First-principles data

Measurements on undoped PbF2 (phase not stated) find a band gap of 5.8 eV (300 K). At the HSE06@PBE level, fluorine-site oxygen in orthorhombic lead fluoride PbF2 (No. 71) (+1.6% equibiaxial strain parallel to (110), O doping level 6.25%) shows a theoretical largest gap near EF of 3.396 eV, a theoretical energy gap between occupied and unoccupied states of 0.781 eV, a total spin magnetic moment of the cell of 1 μ_B and a largest atomic spin magnetic moment of 0.291 μ_B.
According to PBE, orthorhombic Ga3P2As (No. 36) has a theoretical largest gap near EF of 1.159 eV and a theoretical energy gap between occupied and unoccupied states of 1.159 eV.
At the HSE06@PBE level, monoclinic ordered Mg0.75Zn0.25O (No. 12) shows a theoretical largest gap near EF of 5.150 eV and a theoretical energy gap between occupied and unoccupied states of 5.150 eV.
According to HSE06+D3(BJ), a neutral C vacancy in a sheet of GeC (32-atom cell) (remark: doubtful) has a theoretical largest gap near EF of 0.765 eV and a total spin magnetic moment of the cell of 2 μ_B.
According to PBEsol, La2Ti2SiO9 (C2/m) has a theoretical largest gap near EF of 2.708 eV and a theoretical energy gap between occupied and unoccupied states of 2.708 eV.
In experiments on Ga2AlN3 (alloy, P63mc), the band gap is 4.09 eV (film, photoluminescence peak). At the HSE06@PBE level, tetragonal gallium aluminum nitride Ga2AlN3 (No. 119) shows a theoretical largest gap near EF of 3.766 eV and a theoretical energy gap between occupied and unoccupied states of 3.766 eV.
At the rSCAN level, a neutral O vacancy (3-fold site) in SnSiO4 (Cmmm) (under +0.8% of biaxial strain in the (001) plane ({001} on the underlying tetragonal axes), 24-atom cell) shows a theoretical largest gap near EF of 2.757 eV and a theoretical energy gap between occupied and unoccupied states of 2.757 eV.
Experimentally, undoped Ba2ScTaO6 (Fm-3m) has a band gap of 4.66 eV (powder, diffuse reflectance). At the PBEsol level, a neutral missing oxygen atom (next to 1 Sc and 1 Ta) in tetragonal barium scandium tantalum oxide Ba2ScTaO6 (No. 123) (supercell size: 30 atoms) (remark: doubtful: the moment doesn't fit the electron count, so bands are partly filled on this k-mesh) shows a theoretical largest gap near EF of 1.368 eV and a theoretical energy gap between occupied and unoccupied states of 0.000 eV.
In the lab, undoped Si3N4 (amorphous) shows a band gap of 5.0 eV (stoichiometric). At the HSE06@PBE level, a neutral silicon self-interstitial in beta-Si3N4 (supercell size: 28 atoms) shows a theoretical largest gap near EF of 2.041 eV and a theoretical energy gap between occupied and unoccupied states of 1.942 eV.
According to HSE06@PBE, an ultrathin sheet of InGaSeTe has a theoretical largest gap near EF of 1.164 eV and a theoretical energy gap between occupied and unoccupied states of 1.164 eV.
At the HSE06@PBE level, a neutral Zn-on-Cd antisite (next to 1 S and 3 Se) in Cd3ZnS2Se2 (P3m1) (32-atom cell) shows a theoretical largest gap near EF of 1.620 eV and a theoretical energy gap between occupied and unoccupied states of 1.620 eV.
At the rSCAN level, a neutral missing selenium atom (site 3 of 3) in trigonal ordered InSe0.75S0.25 (No. 156) (supercell size: 32 atoms) shows a theoretical largest gap near EF of 0.607 eV and a theoretical energy gap between occupied and unoccupied states of 0.607 eV.
According to r2SCAN0, arsenic-site silicon in trigonal Ga2AlP2As (No. 156) (1 out of 4) (remark: doubtful) has a theoretical largest gap near EF of 1.552 eV, a total spin magnetic moment of the cell of 0.000 μ_B and a largest atomic spin magnetic moment of 0.000 μ_B.
According to HSE06+D3(BJ), magnesium-site gold in trigonal MgAl2SiO6 (No. 164) (1 out of 4) (remark: doubtful: the moment doesn't fit the electron count, so bands are partly filled on this k-mesh) has a theoretical largest gap near EF of 0.825 eV, a theoretical energy gap between occupied and unoccupied states of 0.000 eV, a total spin magnetic moment of the cell of 1.5 μ_B and a largest atomic spin magnetic moment of 0.600 μ_B.
According to HSEsol, Zn substituting for Al in ScGaAlInO6 (R3) (1 in 4) has a theoretical largest gap near EF of 4.245 eV, a theoretical energy gap between occupied and unoccupied states of 0.000 eV, a total spin magnetic moment of the cell of 1 μ_B and a largest atomic spin magnetic moment of 0.150 μ_B.
At the PBE level, a neutral missing lithium atom (site 2 of 3) in monoclinic Li5SbO5 (No. 12) (supercell size: 33 atoms) shows a theoretical largest gap near EF of 2.875 eV and a theoretical energy gap between occupied and unoccupied states of 0.000 eV.
At the PBE level, monoclinic gallium lutetium oxide GaLuO3 (No. 8) shows a theoretical largest gap near EF of 1.792 eV and a theoretical energy gap between occupied and unoccupied states of 1.792 eV.
According to r²SCAN, a neutral P-on-S antisite in ZnGaPS (R3m) (28-atom cell) has a theoretical largest gap near EF of 2.233 eV and a theoretical energy gap between occupied and unoccupied states of 0.000 eV.
According to PBE0, Ca2Pt3O8 (R-3m) has a theoretical largest gap near EF of 3.725 eV and a theoretical energy gap between occupied and unoccupied states of 3.725 eV.
As measured, undoped CuAl0.5Ga0.5Se2 (alloy) has a band gap of 2.21 eV (single crystal, 10 K, from A exciton series, wavelength-modulated reflectivity). According to PBE+D3(BJ), neutral antisite gallium on the aluminum sublattice in tetragonal copper gallium aluminum selenide Cu2GaAlSe4 (No. 82) (supercell size: 32 atoms) has a theoretical largest gap near EF of 0.391 eV and a theoretical energy gap between occupied and unoccupied states of 0.391 eV.
Experiment gives undoped SiO2 (quartz, P3121) a band gap of 9.0 eV (approximate). According to HSEsol, oxygen-site nitrogen in α-quartz SiO2 (No. 154) (N doping level: 16.7%) has a theoretical largest gap near EF of 3.685 eV, a theoretical energy gap between occupied and unoccupied states of 2.649 eV, a total spin magnetic moment of the cell of 1 μ_B and a largest atomic spin magnetic moment of 0.581 μ_B.
According to HSE06@PBE, rhombohedral Li16Nb2N8O (No. 148) has a theoretical largest gap near EF of 4.549 eV and a theoretical energy gap between occupied and unoccupied states of 4.549 eV.
According to HSEsol, a neutral Mg vacancy in RbMgBO3 (P63/mmc) (36-atom cell) has a theoretical largest gap near EF of 5.422 eV, a theoretical energy gap between occupied and unoccupied states of 0.117 eV, a total spin magnetic moment of the cell of 1.981 μ_B and a largest atomic spin magnetic moment of 0.132 μ_B.
At the PBEsol+D3(BJ) level, monoclinic In3Al2P2As3 (No. 8) shows a theoretical largest gap near EF of 0.775 eV and a theoretical energy gap between occupied and unoccupied states of 0.775 eV.